Calculated properties

cubic BaTe (100) with a TiO₂ (101) [I4₁/amd] overlayer by r2SCAN+rVV10 with HSE06 band edges -> valence offset (film less substrate) -3.15 eV, conduction offset (film less substrate) -1.60 eV
cubic Yb (110) grown on cubic SrO (100), fit 2 by r2SCAN+rVV10 (remark: this method failed a lab check: work of separation) -> work of separation 1.07 J/m²
F-43m ZnS(110) on Fm-3m NdN(100) by r2SCAN+rVV10 -> work of separation 0.936 J/m², shortest distance across 2.01 Å, interface dipole 1.86 eV
Ca(BF₄)₂ [P4/nnc, #126] by DFT (r2SCAN) -> magnetic moment 0.0 μB per atom
monolayer MoTe2 on TiN(100) by r2SCAN+rVV10 with HSE06 band edges (remark: this method failed a lab check: a barrier's change between two contacts, against spectra) -> electron barrier 0.198 eV, hole barrier 1.18 eV
CdZnOS [Pca21] by DFT (r2SCAN) -> formation energy -1.1 eV per atom
WC [R3m] by DFT (r2SCAN) -> formation energy 0.0 eV per atom; vs experiment: WC (P-6m2): formation enthalpy -40.1 kJ/mol (at 298 K, by combustion calorimetry)
cubic NaF (100) grown on spinel Ag₂MoO₄ (110) by r2SCAN+rVV10 -> work of separation 0.437 J/m², shortest distance across 2.34 Å, interface dipole -0.733 eV
P63/mmc Be(0001) on P63/mmc Al5C3N(0001) by r2SCAN+rVV10 (remark: this method failed a lab check: work of separation) -> work of separation 0.894 J/m²
palmierite-type Sr₃V₂O₈ (0001) contacted by hexagonal Ru (0001) by r2SCAN+rVV10 with HSE06 band edges (remark: this method failed a lab check: a barrier's change between two metals on one substrate) -> electron barrier 0.921 eV, hole barrier 4.31 eV
bcc Mo (100) grown on bcc Li (100) by r2SCAN+rVV10 -> work of separation 2.03 J/m², shortest distance across 2.73 Å, contact potential 0.848 eV
Y₂(O₂)₃ [R3̄c, #167] by DFT (r2SCAN) -> formation energy -2.3 eV per atom
trigonal TiSe₂ (0001) grown on orthorhombic NiSi (111) by r2SCAN+rVV10 -> work of separation 1.28 J/m², shortest distance across 2.23 Å, contact potential 0.979 eV
Nb2CP [P63/mmc] by DFT (r2SCAN) -> shear modulus 147 GPa, Young's modulus 365 GPa
fcc Cu (111) grown on tetragonal BaNb₇O₉ (001) by r2SCAN+rVV10 -> work of separation 1.36 J/m², shortest distance across 2.48 Å, contact potential 1.97 eV
rhombohedral Ca₂PI (0001) with a cubic KCl (100) overlayer, fit 2 by r2SCAN+rVV10 with HSE06 band edges -> valence offset (film less substrate) -1.85 eV, conduction offset (film less substrate) 2.42 eV
F-43m GaAs(100) on P21/c NdS2(100) by r2SCAN+rVV10 -> work of separation 1.01 J/m², shortest distance across 2.55 Å, interface dipole 0.0532 eV
Re-Zn-Al compound Re₂₀Zn₃Al₇ [Cmmm, #65] by DFT (r2SCAN) -> magnetic moment 0.0 μB per atom
P63/mmc MoTe2(0001) on R-3 CrGeTe3(0001) by r2SCAN+rVV10 -> work of separation 0.301 J/m², shortest distance across 3.90 Å, interface dipole -0.0638 eV
junction between In₀.₂₅Ga₀.₇₅As₀.₁₈₇₅Sb₀.₈₁₂₅ and In₀.₁₈₇₅Al₀.₇₅Ga₀.₀₆₂₅As₀.₁₂₅Sb₀.₈₇₅, pseudomorphic on GaSb(001) by HSE06+SOC -> electron barrier from the first layer into the second 0.764 eV, hole barrier from the first layer into the second 0.286 eV, computed first layer's gap 0.335 eV, computed second layer's gap 1.39 eV
bcc Na (100) grown on cubic NaBr (100) by r2SCAN+rVV10 (remark: this method failed a lab check: work of separation) -> work of separation 0.253 J/m²
zinc-blende ZnTe (111)B grown on rhombohedral B (101̄1) by r2SCAN+rVV10 -> shortest distance across 2.01 Å, interface dipole 0.133 eV
cubic Laves phase PrPt₂ (110) grown on cubic Si (110) by r2SCAN+rVV10 (remark: this method failed a lab check: work of separation) -> work of separation 3.11 J/m²
TiN (001)/Mg₂SiO₄ (100) stack by r2SCAN+rVV10 (remark: this method failed a lab check: a work of adhesion's change between two substrates) -> work of separation 1.32 J/m², work of adhesion (at most twice the metal's surface energy) 1.32 J/m², contact angle 105 degrees